Computed values

strontium zinc oxysulfide (SrZnOS) (P212121, #19) by r2SCAN => mean Bader charge on strontium atoms 1.57 e, mean Bader charge on zinc atoms 1.06 e, mean Bader charge on oxygen atoms -1.39 e, mean Bader charge on sulfur atoms -1.25 e
TlVAsO6 (C2, #5) by r2SCAN => As–O nearest-neighbor distance 1.81 angstrom, V–O nearest-neighbor distance 1.87 angstrom, Tl–O nearest-neighbor distance 2.26 angstrom
Y3Mg3Pt2Au (P-62m) by r2SCAN => width of the hyperbolic region 0.00 eV, ⟨ε_2^inter⟩ (800–2500 nm) 39
Na2HPO3·5H2O (Pmn21, #31) by r²SCAN+rVV10 => in-plane conduction-band effective mass 0.86 m₀, density-of-states mass of conduction electrons 0.81 m₀, effective density of states in the conduction band at 300 K 1.8e+19 cm^-3, spacing of the two lowest CBs 0.73 eV, m_h* 36 m₀, in-plane effective mass of holes 43 m₀
C12H12Br3N2Sb (P-1, #2) by r²SCAN+rVV10 => H–C nearest-neighbor distance 1.08 angstrom, N–C nearest-neighbor distance 1.34 angstrom, NN C–C separation 1.38 angstrom, N–Sb nearest-neighbor distance 2.42 angstrom, Sb–Br nearest-neighbor distance 2.61 angstrom, H–Br nearest-neighbor distance 2.87 angstrom
Ba4PbO5 (I4, #79) by r2SCAN => m_e* 0.72 m₀
SrGa2Te4 (I422) by r²SCAN+rVV10 => B_0 30 GPa
Ni6Pt5Cu (Immm, #71) by r2SCAN => electronic DOS at the Fermi energy 1.13 per eV per atom
Rb2PbCl2F4 (I4/mmm, #139) by r²SCAN+rVV10 => mean Bader charge on rubidium atoms 0.91 e, mean Bader charge on lead atoms 2.25 e, mean Bader charge on chlorine atoms -0.59 e, mean Bader charge on fluorine atoms -0.72 e
GaSnSbO6 (P-31c, #163) by HSE06 => calculated VBM–CBM gap 3.00 eV
K3Li2RhF9 (P-3m1) by r²SCAN shifted to the HSE06 gap => calculated absorption edge offset above E_g 0.00 eV, direct absorption onset at α = 10 μm⁻¹ 2.28 eV, direct-transition absorption coefficient α(589 nm) 0.00 per μm, ideal solar cell efficiency for a 0.5 μm thick absorber with direct absorption only 9.6 %
Ba2Mg6Si3 (P-62m, #189) by r2SCAN => shear modulus 32.3 GPa, elastic modulus (E) 77.5 GPa, Poisson's ratio 0.20, crystallographic density D_x 2.93 g cm⁻³, bulk modulus under hydrostatic loading 43.1 GPa, universal anisotropy 0.05
calcium stannate (CaSnO3) (R-3c, #167) by r2SCAN => bandgap pressure coefficient α_P 63.6 meV/GPa, calculated volume deformation potential of the band gap a_V -10.6 eV, calculated dE_g^dir/d ln V -10.3 eV, bulk modulus under hydrostatic loading 166 GPa; vs experimental value: CaSnO3 (Pnma): bulk modulus = 166 GPa (powder, ultrasonic interferometry)
Pt8Si (I4/mmm) by r2SCAN => resistivity–mean free path product along the worst axis 7.51 ×10⁻¹⁶ Ω m²
Ca8CuZn2 (C2/m) by r2SCAN => Ca–Zn nearest-neighbor distance 3.05 angstrom, Ca–Cu nearest-neighbor distance 3.16 angstrom
C17H20O (Cc, #9) by r²SCAN+rVV10 => calculated VBM–CBM gap 3.59 eV